DFT results

## Ag2Na3Cl5 in Immm, orthorhombic, (010) surface plane, 11.0 Å slab
PBE+D3(BJ) results
remark: doubtful: it includes the strain energy of another functional's geometry
specific surface energy: 0.3 J m-2

## Ti2Na2Sb2O in I4/mmm, tetragonal, neutral antisite sodium on the titanium sublattice, 35-site supercell, all Δμ = 0 relative to the elemental phases
rSCAN results
remark: doubtful: it includes the strain energy of another functional's geometry
defect formation energy: 1.4 eV

## TiZrHfN3 in C2, monoclinic
vdW-DF-cx results
mean density of states in a window of roughly ±0.4 eV centred on E_F: 0.382 states/eV per atom

## hexagonal La2O3, neutral oxygen vacancy defect (6-fold site), simulation box of 30 atoms
PBE results
average outward movement of the atoms coordinating the defect site: 0.069 Å
maximum change in position of a host atom: 0.069 Å

## ordered Si0.5Ge0.5C in P-4m2, tetragonal
PBE results
Debye temperature (elastic): 873.0 K

## Sn2CoMnO6 in R3, rhombohedral
PBE results
remark: not the ground state
largest atomic spin magnetic moment: 4.407 μB
ΔH_mix relative to MnSnO3 (R3c) and CoSnO3 (R3c): 6.085 meV/atom

## Cd8ZnMgSe10 in Pm, monoclinic
PBEsol results
CBM effective mass: 0.06 m_e

## AlZr2 in I4/mcm, tetragonal, neutral aluminum vacancy defect, Al-rich environment, 24 atoms per supercell
PET-OMat-S (machine-learned potential) results
defect formation energy: 2.1 eV

## Hg3Cd3Se2Te4 in P3m1, trigonal
PBEsol results
a: 4.504 Å
unit-cell parameter c: 22.05 Å

## RuZrO4 in I41md, tetragonal
PBEsol results
a: 6.731 Å
unit-cell parameter c: 6.101 Å
mass per unit volume: 6.159 g/cm3
average distance from each atom to its closest neighbor: 1.982 Å
mean separation ⟨d⟩ between ruthenium and its 6 closest neighbors: 1.985 Å

## Bi3SbSe3Te3, neutral tellurium vacancy defect (next to 5 Bi and 1 Sb) in a sheet, simulation box of 20 atoms
PBEsol results
remark: doubtful
total spin magnetic moment of the cell: 0.214 μB
largest atomic spin magnetic moment: 0.036 μB

## LiPd2Sn in Fm-3m, (110) surface, 4.5 Å film
r²SCAN results
remark: doubtful: it includes the strain energy of another functional's geometry
specific surface energy: 0.9 J m-2

## tetragonal BaO2 in I4/mmm, Lu substituting for Ba, 1 in 8
PBEsol results
a: 3.780 Å
unit-cell parameter c: 6.623 Å
average bond length at the dopant site (10 nearest neighbors): 2.525 Å
relative change in volume per atom: -1.579 %

## ordered Hf0.5Zr0.5O2 in Pc, monoclinic, neutral zirconium vacancy defect, simulation box of 24 atoms
PBEsol results
remark: doubtful
total spin magnetic moment of the cell: 4 μB
largest atomic spin magnetic moment: 0.783 μB

## monoclinic HfO2 in P21/c
CHGNet 0.3.0 (machine-learned potential) results
average volume per atom: 12 Å³ per atom
experiment: volume 11.53 Å³/atom (diffraction)

## Si2GeO6 in C2, monoclinic
PBEsol results
maximum zone-centre vibrational frequency of the computational cell: 1099 cm^-1
ΔH_mix relative to SiO2 (P3221) and GeO2 (P3221): 10.22 meV/atom

## cotunnite-type CaH2 in Pnma, orthorhombic, scandium substituting for calcium, 1 out of 8
optB86b-vdW results
remark: doubtful: it includes the strain energy of another functional's geometry
energy of substitution: 1.1 eV

## YLa in P-6m2, hexagonal, (11-20) surface plane, 8.9 Å slab
LDA results
average distance from each atom to its closest neighbor: 3.427 Å
vertical distance between the film's topmost and bottommost nuclei: 7.100 Å
minimum nearest-neighbour distance: 3.391 Å

## In4Se3S in P3m1, neutral S-on-Se antisite (site 1 of 3), 32-atom cell
PBE+D3(BJ) results
average outward movement of the atoms coordinating the defect site: -0.034 Å
maximum change in position of a host atom: 0.034 Å

## Al2CuNi in P4/mmm, tetragonal, (110) surface plane, 4.1 Å slab
PET-OMat-S (machine-learned potential) results
specific surface energy: 1.3 J m-2

## SbAsI6 in R3
LDA results
orientationally averaged effective hole mass (harmonic average): 0.855 m_e
G_VRH: 8.90 GPa
VRH-averaged elastic modulus E: 22.38 GPa
maximum zone-centre vibrational frequency of the computational cell: 188.0 cm^-1
Poisson's ratio from the Hill-averaged bulk and shear moduli: 0.258

## Nb2Si3C5 in Imm2, orthorhombic
PET-MAD-S 1.6 (machine-learned potential) results
bulk modulus B_0: 177 GPa

## Bi2Ca, (001)-cut slab, thickness: approx. 9 Å
vdW-DF-cx results
remark: doubtful
mean density of states in a window of roughly ±0.2 eV centred on E_F: 0.471 states/eV per atom

## L12 TaCo3 in Pm-3m, (111) surface, 8.3 Å film
LDA (VWN) results
mean density of states in a window of roughly ±0.2 eV centred on E_F: 1.603 states/eV per atom

## chalcopyrite GaCuSe2
PBE results
average volume per atom: 23 Å³ per atom
experiment: volume 21.76 Å³/atom (293 K, diffraction)

## ordered InP0.5Sb0.5 in R3m, rhombohedral
MACE-MPA-0 (machine-learned potential) results
average volume per atom: 31 Å³ per atom

## CoNiB in Ima2
PET-OMat-S (machine-learned potential) results
bulk modulus B_0: 257 GPa

## In2GaP2As in P3m1, trigonal
LDA results
calculated largest E_g near the Fermi energy: 0.363 eV
calculated occupied-unoccupied gap: 0.363 eV

## CSi7 in R3m, rhombohedral, (11-20) surface plane, 3.7 Å slab
LDA results
calculated minimum vertical band gap: 0.771 eV

## ordered GaTe0.5Se0.5 in Cm, monoclinic, atomically thin sheet, thickness 1 layer
HSE06@PBE results
remark: doubtful
electron affinity χ: 3.6 eV

## ordered Ga0.5Al0.5As in R3m, rhombohedral, (11-20) surface plane, 8.0 Å slab
HSE06 results
calculated band gap E_g: 1.7 eV

## SnPtY in F-43m, cubic
LDA results
mean density of states in a window of roughly ±0.4 eV centred on E_F: 0.942 states/eV per atom